Experimentally, bulk O4TaY (C2/c) has a band gap of 5.0 eV (transmittance). the (100) tetragonal O4TaY surface [I-4m2, no. 119] (film 4.0 angstroms in thickness) was studied in HSE, where its calculated smallest direct gap equals 6.255 eV. In experiments on bulk BiKS2 (alloy, Fm-3m), the band gap is 1.23 eV (diffuse reflectance). the (11-20) beta-BiKS2 surface (film 4.2 angstroms in thickness) was studied in HSE06@PBE, where its calculated smallest direct gap equals 3.155 eV. When HfO2 (monoclinic, P21/c) is measured, the smallest direct gap is 5.61 eV (powder, 300 K, diffuse reflectance). tetragonal HfO2 was studied in HSE06@PBE, where its calculated smallest direct gap equals 6.531 eV. Within HSE06@PBE, the (11-20) trigonal Ca2ClSb surface [P3m1, no. 156] (film 9.2 angstroms in thickness) is found to have a calculated smallest direct gap of 1.906 eV. When bulk BiSI (Pnma) is measured, the smallest direct gap is 1.63 eV (room-temperature photoluminescence peak). The (010) surface of demicheleite-(I) (BiSI) [Pnma] (6.2 Å film) was studied in PW91, where its calculated smallest direct gap equals 1.558 eV. Within HSE, a (11-20)-oriented film of MgTe (thickness ~9 Å, Se replacing the outermost Te atoms) is found to have a calculated smallest direct gap of 3.524 eV. Measurements on CdTe (P63mc) find a band gap of 1.47 eV (film, UV-Vis absorption). Within GGA-PBE, the (11-20) wurtzite CdTe surface [P63mc, no. 186] (film 11.6 angstroms in thickness) is found to have a calculated smallest direct gap of 1.404 eV. Within PBE0@PBE, the (11-20) trigonal AlN2Y surface [P3m1, no. 156] (film 5.2 angstroms in thickness) is found to have a calculated smallest direct gap of 3.116 eV.